Computed values

zinc-blende gallium phosphide (F-43m, #216) / DFT-PBEsol / computed smallest direct gap 1.811 eV; vs measured: smallest direct gap = 2.89 eV
beta-silicon carbide, under uniaxial strain of +1.6% in the [110] direction / HSE06@PBE / computed smallest direct gap 5.620 eV; vs measured: unstrained SiC (3C, F-43m): smallest direct gap = 6.0 eV (298 K)
magnesium oxide (MgO) (Fm-3m, #225), at 3 gigapascals / GW (G0W0@PBE) / computed smallest direct gap 7.439 eV; vs measured: MgO (Fm-3m) at ambient pressure: band gap = 8.0 eV (probably optical gap)
cubic aluminum arsenide, under uniaxial strain of +3% in the [110] direction / GW (G0W0@PBE) / computed smallest direct gap 2.469 eV; vs measured: unstrained AlAs (F-43m): smallest direct gap = 2.9 eV (300 K)
K2NiF4-type cesium tetrachlorocadmate (I4/mmm, #139) / HSE06@PBE / computed smallest direct gap 4.893 eV
CuAu-ordered In0.5Ga0.5P (P-4m2, #115) / HSE06@PBE / computed smallest direct gap 1.766 eV; vs measured: In0.5Ga0.5P (alloy, F-43m): band gap = 1.9 eV (295 K)
NaYSe2 (sodium yttrium selenide) (R-3m, #166) / DFT (LDA) / computed smallest direct gap 2.580 eV
3C-aluminum nitride / PBE0@PBE / computed smallest direct gap 6.137 eV; vs measured: AlN (F-43m): smallest direct gap = 5.93 eV (film, spectroscopic ellipsometry)
B1 lithium chloride / GW (G0W0@LDA) / computed smallest direct gap 9.263 eV; vs measured: band gap = 9.4 eV (rock salt, mostly low-temperature values)
cubic antiperovskite Ca3NSb / DFT-HSE06 / computed smallest direct gap 1.107 eV
B1 lead telluride / DFT (LDA) / computed smallest direct gap 0.530 eV; vs measured: smallest direct gap = 0.32 eV (rocksalt, 300 K, direct)
gallium tribromide (GaBr3) (R-3c, #167) / HSE06@PBE / computed smallest direct gap 1.595 eV
Al2 Ga1 P2 Sb1 (P3m1, #156), +3% [0001] uniaxial strain, lateral dimensions fixed / DFT (LDA) (remark: doubtful: the gap is so narrow that the bands may be crossed or inverted) / computed smallest direct gap 0.320 eV
alpha-rhombohedral boron, at 2.5 gigapascals / DFT-PBEsol / computed smallest direct gap 1.608 eV; vs measured: B (amorphous): smallest direct gap = 2.08 eV (298 K, onset of direct absorption, tentative assignment, 0.37 um film, optical absorption)
antifluorite Na2Se (Fm-3m) / DFT (LDA) / computed smallest direct gap 2.031 eV
sphalerite zinc telluride, biaxially strained by +1% in the (111) plane / DFT-PBEsol / computed smallest direct gap 1.132 eV; vs measured: unstrained ZnTe (F-43m): band gap = 2.39 eV (2 K)